DFT results

rock-salt yttrium(II) oxide; DFT-HSE06; electronic DOS in a window of about ±0.2 eV centered on the Fermi energy 0.338 states/eV per atom; average Fermi velocity 10.19 10⁵ m/s
monoclinic Ni3Pt5Si4 (space group C2); DFT-r2SCAN; heat of formation -0.63 eV atom⁻¹
tetragonal InAl4P2As3 (space group I-4m2); DFT-HSE06 (remark: without LO-TO splitting); ω_max(Γ) 448 1/cm
hexagonal Os3Ge (space group P6_3/mmc); PBEsol+SOC; electronic DOS in a window of about ±0.2 eV centered on the Fermi energy 1.133 states/eV per atom
tetragonal MgFe2B2 (space group I4/mmm); DFT-HSE06; electronic DOS in a window of about ±0.4 eV centered on the Fermi energy 0.198 states/eV per atom; largest single-site spin moment (m_max) 2.026 μ_B
NiAs-type IrSn (space group P63/mmc), at 6 GPa; DFT (LDA); volume 18.4 Å3/atom [measured: IrSn (P63/mmc) at ambient pressure: volume = 19.05 Å³/atom (diffraction)]
monoclinic Co3Ni7 (space group C2/m); WC; net spin moment 0.97 μ_B/atom
orthorhombic Rb4ZrTiP4 (space group I222); PET-OMat-S (machine-learned potential); lowest zone-center optical phonon frequency (negative if imaginary) 48.28 1/cm
monoclinic Co4Ni3Cu (space group P2/m), uniaxially strained by +2% along [010]; DFT-PBEsol; volume 10.6 Å3/atom
rhombohedral LaAlAs2O6 (space group R-3); DFT-PBEsol; volume 12.5 Å3/atom
trigonal Hf2Ti2SSe7 (space group P3m1); rev-vdW-DF2; volume 22.9 Å3/atom
monoclinic C5H5I3GaN (space group P2_1/c); rVV10; heat of formation -0.32 eV atom⁻¹
tetragonal TiMn2P2 (space group I4/mmm); SevenNet-l3i5 (machine-learned potential) (remark: doubtful: it relaxed to a cell whose proportions differ from the given one's by over 8%); volume 12.8 Å3/atom
rhombohedral Na2Hg2CaBi2 (space group R-3m), (0001)-plane biaxial strain: -2%; MACE-MPA-0 (machine-learned potential); volume 31.1 Å3/atom
InAl3B2N6 (space group P3m1), at 10 GPa; GLLB-SC; directional harmonic mean hole mass ⟨1/m_h*⟩⁻¹ 1.115 m0
tetragonal Pb3Cd2S5 (space group I4/mmm); DFT-PBEsol; directional harmonic mean hole mass ⟨1/m_h*⟩⁻¹ 0.215 m0
indium triiodide, two-dimensional crystal; DFT-PBEsol; ionization potential (IP) 6.31 eV
cubic HfMnCoRh (space group F-43m); DFT-r2SCAN; C12 143.6 GPa; C44 94.91 GPa; largest single-site spin moment (m_max) 3.848 μ_B; VRH Poisson's ratio 0.323; v_L (polycrystal) 4.888 km s⁻¹; polycrystalline shear wave velocity 2.497 km s⁻¹
LiPt3 (space group Pm-3m), on the lattice of ErPt3; DFT-HSE06; calculated bandgap 0.00 eV
B1 lead monotelluride; DFT-r2SCAN; K_0 42 GPa [measured: bulk modulus = 39.8 GPa]
tetragonal SrTe3 (space group P-42_1m); DFT-PBEsol; lowest zone-center optical phonon frequency (negative if imaginary) 25.72 1/cm
orthorhombic In4AlP4Sb (space group Imm2), +3% (001) biaxial strain, out-of-plane dimension fixed; DFT-r2SCAN; optical absorption threshold at 10 per micron 2.013 eV; reflectance (589 nm) 34.58 %; index of refraction at 589 nm 3.770; index of refraction at 193 nm 1.164; extinction coefficient k at 193 nm 2.369
LaCsSe2 (space group R-3m); DFT-PBEsol; C13 22.23 GPa; C33 58.82 GPa; C44 19.76 GPa; VRH Poisson's ratio 0.269; v_L (polycrystal) 3.414 km s⁻¹; polycrystalline shear wave velocity 1.919 km s⁻¹
orthorhombic ZrCoGe (space group Pnma), +1% (001) biaxial strain, out-of-plane dimension fixed; DFT-r2SCAN; electronic DOS in a window of about ±0.4 eV centered on the Fermi energy 0.674 states/eV per atom; energy difference ΔE with respect to the unstrained lattice 3.515 meV atom⁻¹; average in-plane normal stress (+ tensile, − compressive) 3.526 GPa